Calculations on a two-dimensional structure of S₂Ti (space group #164) (2-layer-thick film) with PBE+D3(BJ) yield a cleaving energy of 0.56 J/m2.

Calculations on cubic perovskite O₃SrTi with DFT-PBE yield a cell volume per atom of 12.3 Å³ per atom. When it is measured, the volume is 11.91 Å³/atom (diffraction).

Calculations on NaNbO3 (space group R3c) with DFT-PBE yield a calculated largest energy gap near the Fermi level of 2.760 eV and a calculated energy of the lowest unoccupied state relative to the highest occupied state of 2.760 eV. Experimentally, NaNbO3 (orthorhombic perovskite, Pbcm) has a band gap of 3.45 eV.

Calculations on the point defect Sn_{Hf} in Hf₂N₄NbTa (space group #187) (1 of 8 replaced) with DFT-PBEsol yield a near-Fermi-level density of states (DOS, window half-width ≈ 0.4 eV) of 0.334 states/eV per atom.

With DFT-PBEsol, we obtain for the CuZn(112̄0) surface (space group #166) (7.8 Å thick film) a specific surface energy of 1.93 J/m2.

With AM05, we obtain for a (100)-oriented slab of NbO₄Ti (~10 Å slab cut parallel to {110} of the tetragonal parent structure, with S occupying the outermost O sites) a vacuum work function of 5.23 eV.

With DFT-PBE, we obtain for the point defect V_{Na}⁰ in LiNaNb₂O₆ (space group #146) (periodic cell with 40 atoms) (remark: doubtful: the moment doesn't fit the electron count, so bands are partly filled on this k-mesh) a total magnetization of the cell of 0.869 μB and a largest local spin magnetic moment μ_spin of 0.053 μB.

With DFT-PBEsol, we obtain for the Ga₂InSb₃(100) surface (space group #44) (8.8 Å thick film) a specific surface energy of 0.50 J/m2.

With DFT-PBEsol, we obtain for In2Al3As4P (space group Imm2) a crystal density of 4.393 g/cm³, a mean nearest-neighbor separation of 2.461 Å, a cell parameter a of 4.090 Å, a unit cell dimension b of 20.52 Å, a unit cell dimension c of 5.775 Å and an average bond length from P to its 4 closest atoms of 2.412 Å.

Calculations on the point defect V_{Si}⁰ (site 3 of 3) in CGe₂Si₅ (space group #25) (periodic cell with 32 atoms) with DFT-PBE yield a near-Fermi-level density of states (DOS, window half-width ≈ 0.4 eV) of 0.192 states/eV per atom.

Calculations on a two-dimensional structure of 1T-PtSe₂ (space group #164) (2-layer-thick film) with LDA (VWN) (remark: doubtful: it includes the strain energy of another functional's geometry) yield a cleaving energy of 0.44 J/m2.

With DFT-PBEsol, we obtain for A15 SnTa₃ a cell parameter a of 5.263 Å, a crystal density of 15.07 g/cm³, a mean nearest-neighbor separation of 2.709 Å and an average bond length from Sn to its 12 closest atoms of 2.942 Å. As measured, SnTa3 (Pm-3n) has a = 5.276 Å (A15).

With DFT (LDA), we obtain for the (100) surface of YSc5N6 (space group C2/m) (9.6 Å film) a specific surface energy of 3.09 J/m2.

Calculations on the α-F₂Pb(010) surface (5.8 Å thick film) with DFT (r2SCAN) yield a specific surface energy of 0.39 J/m2.

With PBE0, we obtain for ferroelectric orthorhombic O₂Zr a calculated largest energy gap near the Fermi level of 6.282 eV and a calculated energy of the lowest unoccupied state relative to the highest occupied state of 6.282 eV. As measured, O2Zr (phase not stated) has a band gap of 5.8 eV (indirect).

With PBE0, we obtain for the point defect Pb_{Al} in AlCuN₄Si₂ (space group #82) (1 of 4 replaced) a calculated energy of the lowest unoccupied state relative to the highest occupied state of 0.000 eV.